Calculated properties

| Compound | Space group | System | expt. | Functional | Remark | Result |
|---|---|---|---|---|---|---|
| CrMoN2 | P63/mmc | +1.2% biaxial strain in the (0001) plane | - | optB88-vdW | - | electronic density of states near the Fermi level (within about 0.2 eV) 0.689 states/eV per atom; E_strain 4.589 meV atom⁻¹; avg. in-plane stress (+ = tension) 7.303 GPa |
| triclinic ordered AlTa₀.₅Nb₀.₅N₂O | P1, triclinic | - | - | HSE06@PBE | - | calculated band-gap energy 4.30 eV |
| nickel (Ni) | - | - | saturation moment per atom 0.616 μB | DFT (PBE) | - | net spin moment 0.61 Bohr magnetons per atom |
| NbReS2Se2 | R3m | +1% biaxial strain in the (0001) plane | - | PBE+D3(BJ) | - | out-of-plane strain normal to (0001) -0.221 % |
| Pb2ZrTiO6 | P4/mmm | - | - | DFT (PBE) | doubtful | directionally averaged hole effective mass (harmonic mean) 0.473 mₑ |
| rhombohedral ordered Cd₀.₅Hg₀.₅Se₀.₅Te₀.₅ | R3m, rhombohedral | - | - | DFT-LDA | - | lowest optical-branch frequency at the BZ center (negative for an imaginary mode) 24.38 1/cm |
| orthorhombic W₃Nb₃PtAg | Pmmm, orthorhombic | - | - | r2SCAN+SOC | - | calculated band-gap energy 0.00 eV |
| cubic ordered Ge₀.₅Si₀.₅ | Fm3̄m, cubic | - | - | r2SCAN meta-GGA | - | electronic density of states near the Fermi level (within about 0.2 eV) 0.417 states/eV per atom; mean magnitude of the group velocity on the Fermi surface 14.19 10⁵ m/s; arithmetic mean of the Voigt and Reuss shear moduli 34.75 GPa; polycrystalline Young's modulus (Hill) 92.42 GPa; elastic stiffness coefficient c11 184.3 GPa; elastic stiffness coefficient c12 43.58 GPa |
| cubic Ru₂NiAl | Fm3̄m, cubic | - | - | SevenNet-l3i5 (machine-learned potential) | - | longitudinal acoustic velocity (polycrystalline average) 5.838 km s⁻¹; polycrystalline shear wave velocity 2.483 km s⁻¹; Θ_D (elastic) 355.7 K |
| VWC | Pmn21 | +1.6% uniaxial strain along [100], other dimensions held | - | DFT (PBE) | - | mean nearest-neighbour (NN) spacing 2.062 Å; shortest V–X distance (X in the first shell) 2.031 Å; maximum first-shell V–neighbour separation r_max 2.060 Å |
| CoNiO2 | R-3m | +1.5% uniaxial strain along [0001] | - | rigid-ion Morse (force field) | doubtful: it relaxed to a cell whose proportions differ from the given one's by over 8% | mean atomic volume 9.4 A^3/atom |
| tetragonal ordered GaP₀.₇₅As₀.₂₅ | P4̄m2, tetragonal | same cell size and shape as In₄P₃As | - | SevenNet-l3i5 (machine-learned potential) | - | lowest optical-branch frequency at the BZ center (negative for an imaginary mode) 73.85 1/cm |
| 6H-carborundum | P6₃mc, hexagonal | ε_biax = +1% in the (101̄0) plane | unstrained SiC (6-layer polytype, P63mc): volume 10.36 Å³/atom (diffraction) | Tersoff (force field) | - | mean atomic volume 10.5 A^3/atom |
| tetragonal Pb₂OTe | P4̄m2, tetragonal | - | - | rVV10 | - | lowest optical-branch frequency at the BZ center (negative for an imaginary mode) -173.8 1/cm |
| hexagonal ordered Sn₁.₅Si₁.₅P₄ | P6̄, hexagonal | under 0.5 GPa | - | DFT (PBEsol) | - | lattice parameter a 10.12 Å; c 3.849 Å; ρ_calc 3.346 g/cm3; mean nearest-neighbour (NN) spacing 2.329 Å; shortest Si–X distance (X in the first shell) 2.235 Å; maximum first-shell Si–neighbour separation r_max 2.302 Å |
| SnGeSi4O12 | C2 | -2% biaxial strain in the (001) plane | - | DFT (PBE) | - | directionally averaged hole effective mass (harmonic mean) 3.106 mₑ; E_strain 3.910 meV atom⁻¹; avg. in-plane stress (+ = tension) -1.890 GPa |
| hexagonal Na₂AuAgZn₂ | P6̄m2, hexagonal | - | - | SevenNet-l3i5 (machine-learned potential) | doubtful: it relaxed to a cell whose proportions differ from the given one's by over 8% | lowest optical-branch frequency at the BZ center (negative for an imaginary mode) 47.26 1/cm |
| rhombohedral Zr₃Mo₂N₅ | R3̄m, rhombohedral | under 4 GPa | - | WC | - | electronic density of states near the Fermi level (within about 0.2 eV) 0.483 states/eV per atom |
| Nb2WVS8 | P3m1 | - | - | PBE+D3(BJ) | - | formation energy per atom -1.07 eV per atom |
| antiperovskite MgCCo₃ | Pm3̄m, cubic | nonmagnetic calculation | - | DFT-LDA | doubtful: it includes the strain energy of another functional's geometry | energy relative to the ferromagnetically initialized state 1.81 meV per Co atom |
| SiO2 | P6222 | at 4 GPa | SiO2 (P6222) at ambient pressure: volume 13.23 Å³/atom (diffraction) | PET-OMAD-S (machine-learned potential) | - | mean atomic volume 13.4 A^3/atom |
| Co2NiSi6 | Immm | - | - | DFT (PBE) | - | electronic density of states near the Fermi level (within about 0.2 eV) 0.234 states/eV per atom |
| orthorhombic SnSi₂Ge₃ | C222, orthorhombic | ε_biax = +2% in the (001) plane | - | PET-OMat-S (machine-learned potential) | - | E_strain 6.124 meV atom⁻¹; avg. in-plane stress (+ = tension) 1.993 GPa |
| tetragonal SnCO₄ | I4̄, tetragonal | - | - | DFT (PBE) | - | static dielectric constant κ 7.6 |